Calculated properties

When GaAl2N3 (P3m1, trigonal) (+4.5% shear, axes [11-20] and [1-100]) is calculated with HSE06@PBE, the computed bandgap is 4.11 eV. As measured, GaAl2N3 (alloy, P63mc) has a band gap of 4.87 eV (film, optical transmittance and reflectance).
When Ca2CuFe2O5 (Cmmm, orthorhombic) is calculated with PBE+U, the formation energy per atom is -2.07 eV atom⁻¹.
When Hf2ZrMoN4 (P4mm, tetragonal) (under 6 GPa pressure) is calculated with r2SCAN, the unit cell dimension a is 3.156 Å, the c lattice constant is 8.955 Å, the ρ is 11.17 g/cm³, the mean distance to the closest neighbouring atom is 2.163 Å, the shortest N nearest-neighbour distance is 2.075 Å and the distance from nitrogen to the furthest atom in its first coordination sphere is 2.412 Å.
We ran rSCAN on rock-salt zirconium(IV) carbide (Fm-3m, cubic) and found that its density of states within about 0.2 eV of the Fermi energy is 0.133 states/eV per atom.